| Crystal | Symmetry | measured | Functional | Remark | Result |
|---|---|---|---|---|---|
| K3TmSi2O7 | P63/mcm | - | DFT-HSE06 | 4f levels left out | computed least direct gap 5.40 eV |
| C4H18Cl2CuN10O2 | P-1, No. 2 | - | DFT-HSE06 | - | computed least direct gap 4.39 eV |
| Rb2Li2PuO6 | R-3m, No. 166 | - | DFT-HSE06 | - | computed least direct gap 2.49 eV |
| β-SbO2 | C2/c, No. 15 | SbO2 (phase not stated): optical gap = 2.95 eV (UV spectroscopy); SbO2 (Pna21): band gap = 3.26 eV (powder, UV-vis absorption at room temperature) | DFT-HSE06 | - | computed least direct gap 3.58 eV; computed band gap with spin-orbit coupling 3.50 eV; computed least direct gap with spin-orbit coupling 3.57 eV |
| C7H5BrN2S | P-1 | - | DFT-HSE06 | - | computed least direct gap 4.60 eV; computed band gap with spin-orbit coupling 4.55 eV |
| C7H9Br4NTi | Aea2, No. 41 | - | DFT-HSE06 | - | computed least direct gap 3.31 eV; computed band gap with spin-orbit coupling 3.26 eV |
| MgSnMoO6 | P42nm, No. 102 | - | DFT-HSE06 | - | computed least direct gap 2.50 eV; computed band gap with spin-orbit coupling 2.50 eV; computed least direct gap with spin-orbit coupling 2.50 eV |
| ordered Hg0.5Cd0.5I2 | P-4m2, No. 115 | - | DFT-HSE06 | - | computed least direct gap 2.48 eV; computed band gap with spin-orbit coupling 2.14 eV; computed least direct gap with spin-orbit coupling 2.14 eV |
| C11H13FO4 | C2 | - | DFT-HSE06 | - | computed least direct gap 5.19 eV; computed band gap with spin-orbit coupling 5.18 eV |
| melilite-type Na2ZnV2O7 | - | - | DFT-HSE06 | - | computed least direct gap 4.90 eV; computed band gap with spin-orbit coupling 4.90 eV |
| K5NpO4(O2)2 | I-4 | - | DFT-HSE06 | - | computed least direct gap 2.77 eV; computed band gap with spin-orbit coupling 2.45 eV; computed least direct gap with spin-orbit coupling 2.45 eV |
| LaYO3 | P21/m | - | DFT-HSE06 | - | computed least direct gap 4.21 eV; computed band gap with spin-orbit coupling 4.20 eV |
| NH4GdP4O12 | C2/c | - | DFT-HSE06 | - | computed least direct gap 7.52 eV |
| SmCrS3 | Pnma, No. 62 | - | DFT-r2SCAN | 4f levels left out | computed least direct gap 0.65 eV |
| SnV3Cl8 | R-3m, No. 166 | - | DFT-HSE06 | - | computed least direct gap 3.38 eV; computed band gap with spin-orbit coupling 3.32 eV |
| Li3B5O8(OH)2 | P41212, No. 92 | - | DFT-HSE06 | - | computed least direct gap 7.94 eV; computed band gap with spin-orbit coupling 7.88 eV |